Computed values

With DFT (PBEsol), we obtain for Re2STa2Te7 (P3m1) (on the lattice of V2Re2STe7) a magnetic moment of 0.1 μB/atom.
With DFT-LDA, we obtain for S2Se4Ti2V (P3m1) a magnetic moment of 0.1 μB/atom.
Calculations on AgF6Rb2Ru (Fm-3m) with DFT-LDA yield a magnetic moment of 0.1 μB/atom.
With DFT (PBEsol), we obtain for Cr6FeNi5 (Immm) a magnetic moment of 1.3 μB/atom.
With PBEsol+SOC, we obtain for Co2PbV (I4/mmm) (on the lattice of VCo2Ge) a magnetic moment of 0.5 μB/atom.
Calculations on Co2TiZr (Fm-3m) (-0.8% biaxial strain in the (111) plane) with N12 yield a magnetic moment of 0.2 μB/atom.
Experiment gives FePt3 (disordered, Fm-3m) a saturation moment per atom of 1 μB (disordered by plastic deformation, 24.9 at.% Fe). Calculations on FePt3 (P4/mmm) with DFT-LDA (remark: not the ground state) yield a magnetic moment of 0.9 μB/atom.
With DFT (PBEsol), we obtain for InMnGaCl6 (P312) a magnetic moment of 0.6 μB/atom.
Calculations on CuFe2Ni2Ru (C2) (spins parallel) with DFT (PBEsol) yield a magnetic moment of 0.8 μB/atom.
With mBEEF, we obtain for Ni7Rh3 (C2/m) (+2% biaxial strain in the (100) plane) a magnetic moment of 0.9 μB/atom.
Experimentally, unstrained Au4V (I4/m) has a saturation moment per atom of 0.2013 μB (pulsed-field magnetization). With DFT-LDA, we obtain for Au4V (C2/m) (+3% biaxial strain in the (100) plane, other dimensions held) a magnetic moment of 0.0 μB/atom.
With DFT (r2SCAN), we obtain for FeLi2Ni9 (P4/mmm) a magnetic moment of 0.7 μB/atom.
Calculations on La2MnAlSe6 (Fm-3m) with DFT (PBEsol) yield a magnetic moment of 0.4 μB/atom.
Calculations on EuMg2Ag4 (I4/mmm) with DFT (PBEsol) yield a magnetic moment of 1.0 μB/atom.
With DFT (r2SCAN), we obtain for Co3MnNi2 (Amm2) a magnetic moment of 1.7 μB/atom.
With DFT (r2SCAN), we obtain for MnCo3Pd (Imm2) (remark: doubtful: the result may owe much to the strain of another method's geometry) a magnetic moment of 1.8 μB/atom.
Experiment gives unstrained Ca2FeMoO6 (monoclinic double perovskite, P21/c) a saturation moment per atom of 0.37 μB (ceramic, SQUID magnetometry). Calculations on Ca2FeMoO6 (P4/mmm) (on the lattice of Sr2FeMoO6) with TASK yield a magnetic moment of 0.5 μB/atom.
With DFT (PBEsol), we obtain for Fe3Mn2Pd3 (Pmmm) (remark: not the ground state) a magnetic moment of 2.0 μB/atom.
Experimentally, unstrained Fe3Al (Fm-3m) has a saturation moment per atom of 1.3 μB. With MS-B86bl, we obtain for D03-ordered triiron aluminide (+0.75% uniaxial strain along [110]) (remark: doubtful: the cells may differ in a second way, such as a distortion that only some of them made, so their differences needn't come from the stated change) a magnetic moment of 1.7 μB/atom.
With DFT (PBEsol), we obtain for CrO2S3Sb2 (I4/mmm) (spins alternating (001) planes) a magnetic moment of 0.0 μB/atom.
With LAK, we obtain for FeHg (P4/mmm) (on the lattice of PtFe) a magnetic moment of 0.0 μB/atom.
With DFT (r2SCAN), we obtain for LiFeHfSnO6 (R3) (on the lattice of LiFeHfTiO6) a magnetic moment of 0.5 μB/atom.
Calculations on oxygen (P42/mnm) (at 8 GPa) with rev-vdW-DF2 yield a magnetic moment of 1.0 μB/atom.
With DFT (r2SCAN), we obtain for Fe2Ni2Pt3 (Imm2) (at 15 GPa) a magnetic moment of 1.2 μB/atom.
With hybrid DFT (HSE06), we obtain for Co4Fe3Ga2 (P-3m1) a magnetic moment of 1.7 μB/atom.
Calculations on Y2MnZrS6 (R3) (-0.8% biaxial strain in the (10-10) plane) with hybrid DFT (HSE06) yield a magnetic moment of 0.5 μB/atom.
Calculations on As3PPu4 (Pm-3m) (+1.5% biaxial strain in the (001) plane, other dimensions held) with MGGAC yield a magnetic moment of 2.5 μB/atom.
With DFT (r2SCAN), we obtain for S8Se2Sn4V (P3m1) a magnetic moment of 0.1 μB/atom.
Calculations on VFe2Pt2 (C2/m) (+2% uniaxial strain along [010], other dimensions held) with DFT (r2SCAN) (remark: doubtful) yield a magnetic moment of 0.9 μB/atom.
With DFT (r2SCAN), we obtain for Co8Pt (I4/mmm) (+1% uniaxial strain along [110]) a magnetic moment of 1.7 μB/atom.
With SCAN, we obtain for CoFeV2 (P4/mmm) a magnetic moment of 0.7 μB/atom.
Calculations on Hf2Ti2Cr3N7 (R3m) with vdW-DF yield a magnetic moment of 0.4 μB/atom.